CoNiAl12 in P-1 (uniaxial strain ε = -1.2% along [001]) was studied in r2SCAN meta-GGA, where its distance from Al to its farthest first-shell neighbor equals 2.961 angstrom.
Within HSE06 hybrid DFT, zinc-blende Si0.5Ge0.5 is found to have a computed electronic band gap of 1.12 eV. As measured, Si0.5Ge0.5 (alloy, amorphous) has an optical gap of 1.43 eV (film, hydrogenated a-Si,Ge:H, about 50 at.% Ge, magnetron sputtered, Tauc plot).
Nb6FeSb2 in P-62m (constrained to the Zr6FeSb2 lattice) was studied in MACE-MPA-0 (machine-learned potential), where its bulk elastic modulus equals 63 GPa.
bcc platinum was studied in HSE06 hybrid DFT, where its volume per atom equals 15.3 Å³ per atom. When Pt (Fm-3m) is measured, the volume is 15.08 Å³/atom (diffraction).
tetragonal strontium hafnium oxide in I4/mcm (uniaxial strain ε = +0.75% along [110]) was studied in r2SCAN meta-GGA, where its CBM effective mass equals 0.61 m_0.
ordered Sn0.5Ge2.5N4 in F-43m was studied in HSE06 hybrid DFT, where its computed electronic band gap equals 3.16 eV.
Mn2Fe3In4 in P-3m1 (under an applied pressure of 12 GPa) was studied in vdW-DF-cx, where its computed electronic band gap equals 0.00 eV.
Within DFT (PBEsol), Cu2ZnGeS3Te in Cm is found to have a volume per atom of 20.0 Å³ per atom.